| Formula | Symmetry | System | Functional | Remark | Result | experiment |
|---|---|---|---|---|---|---|
| scandium iridium boride (ScIr$_3$B$_4$) | P6$_3$/m, #176 | - | r²SCAN | - | Δa/a (%) per 1% ΔV/V 0.36; % change in c per 1% change in cell volume 0.28 | - |
| CaZrGe2O7 | C2 | electrons | r2SCAN + spin-orbit coupling | - | S at carrier concentration 1e+18 cm⁻³ and T = 900 K -562 μV/K; S at carrier concentration 1e+19 cm⁻³ and T = 900 K -366 μV/K; S at carrier concentration 1e+20 cm⁻³ and T = 900 K -184 μV/K; S at carrier concentration 1e+21 cm⁻³ and T = 900 K -80 μV/K | - |
| copper cobalt gallium oxide (CuCoGaO$_4$) | Imma, #74 | - | r2SCAN+U | - | phonon free energy at 50 K 68 meV per atom; phonon free energy at 100 K 67 meV per atom; phonon free energy at 200 K 60 meV per atom; phonon free energy at 298 K 46 meV per atom; phonon free energy at 600 K -34 meV per atom; phonon free energy at 1000 K -194 meV per atom | - |
| RuIn$_3$ intermetallic | P4$_2$/mnm, #136 | electrons | r2SCAN + spin-orbit coupling | The undoped crystal's own electrons and holes change the coefficient by 10 μV/K or more up to 10¹⁹ per cm³ at 600 K and up to 10²⁰ at 900 K, and the second set's often at heavier doping and lower temperature too. Those values, of which some even have their sign reversed, hang on the gap, and on giving electrons and holes the same relaxation time. HSE06 gives these bands a gap of 0.56 eV | S at carrier concentration 1e+18 cm⁻³ and T = 900 K 164 μV/K; S at carrier concentration 1e+19 cm⁻³ and T = 900 K 135 μV/K; S at carrier concentration 1e+20 cm⁻³ and T = 900 K -154 μV/K; S at carrier concentration 1e+21 cm⁻³ and T = 900 K -204 μV/K | - |
| zinc-blende GaSb | F-43m | - | HSE06 | - | ε$_∞$ 13.7; index of refraction (n) 3.70; birefringence Δn 0.000; normal-incidence reflectivity from ε$_∞$ 0.330; electronic polarizability 11.0 Å³ per formula unit | electronic permittivity = 14.4 (cubic), refractive index = 3.9 |
| defect chalcopyrite MnGa$_2$Se$_4$ | - | - | r²SCAN | without LO-TO splitting | highest Γ-point phonon frequency 247 cm⁻¹ | highest zone-centre phonon = 255.3 cm⁻¹ (single crystal, 295 K, polarised Raman) |
| calcium bismuth tin oxide (CaBi$_2$SnO$_6$) | R3, #146 | holes | HSE06 + spin-orbit coupling | The holes are so heavy that they may hop rather than move in bands, which the calculation assumes | maximum PF/τ at 300 K 9.3 ×10¹⁰ W/(m K² s); maximum PF/τ at 600 K 8.8 ×10¹⁰ W/(m K² s); maximum PF/τ at 900 K 9.9 ×10¹⁰ W/(m K² s) | - |
| AgGaP$_2$S$_6$ | C2, #5 | electrons | HSE06 + spin-orbit coupling | - | S at carrier concentration 1e+18 cm⁻³ and T = 900 K -549 μV/K; S at carrier concentration 1e+19 cm⁻³ and T = 900 K -354 μV/K; S at carrier concentration 1e+20 cm⁻³ and T = 900 K -184 μV/K; S at carrier concentration 1e+21 cm⁻³ and T = 900 K -89 μV/K | - |
| iron scandium tin oxide (FeSc$_2$SnO$_6$) | P1, #1 | T/K = 600 | r2SCAN+U | - | cubic anharmonic force as a percentage of the harmonic force at classical thermal displacements 23; four-phonon percentage of the total scattering rate of heat-carrying phonons 9; percentage of lattice thermal conductivity from wave-like tunnelling 14 | - |
| nickel niobium selenide (NiNb$_3$Se$_6$) | P6$_3$22, #182 | - | r²SCAN | - | ΔH$_f$ -0.93 eV per atom | - |
| Sr$_3$AlO$_4$F | I4/mcm, #140 | - | r²SCAN | - | average electronic contribution to the dielectric constant 3.20; isotropic average of the static dielectric tensor 17.7; mean polar optical phonon energy 49 meV; mean phonon frequency 37 meV | - |
| MnTeO$_3$ | Pnma, #62 | - | HSE06 | - | ε$_∞$ 4.48; index of refraction (n) 2.12; birefringence Δn 0.137; normal-incidence reflectivity from ε$_∞$ 0.128; electronic polarizability 8.43 Å³ per formula unit | - |
| Ca2GeSe3 | Immm | electrons | r2SCAN + spin-orbit coupling | - | maximum PF/τ at 300 K 25 ×10¹⁰ W/(m K² s); maximum PF/τ at 600 K 56 ×10¹⁰ W/(m K² s); maximum PF/τ at 900 K 96 ×10¹⁰ W/(m K² s) | - |
| calcium magnesium sulfide (CaMgS$_2$) | R-3m, #166 | electrons | r2SCAN + spin-orbit coupling | - | S at carrier concentration 1e+18 cm⁻³ and T = 600 K -600 μV/K; S at carrier concentration 1e+19 cm⁻³ and T = 600 K -402 μV/K; S at carrier concentration 1e+20 cm⁻³ and T = 600 K -212 μV/K; S at carrier concentration 1e+21 cm⁻³ and T = 600 K -69 μV/K | - |
| ZnCoTeO6 | P-31c | at 600 K | r2SCAN+U | - | a-axis κ$_{ph}$ within one 100 nm crystallite 3.0 W m-1 K-1; single-grain lattice thermal conductivity κ$_l$ (b axis, 100 nm grain) 3.0 W m-1 K-1; phonon thermal conductivity in the c direction inside one 100 nm grain 1.9 W m-1 K-1 | - |
| CaCu5-type SrPt$_5$ | - | - | r²SCAN | - | phonon free energy at 50 K 21 meV per atom; phonon free energy at 100 K 14 meV per atom; phonon free energy at 200 K -12 meV per atom; phonon free energy at 298 K -50 meV per atom; phonon free energy at 600 K -212 meV per atom; phonon free energy at 1000 K -486 meV per atom | - |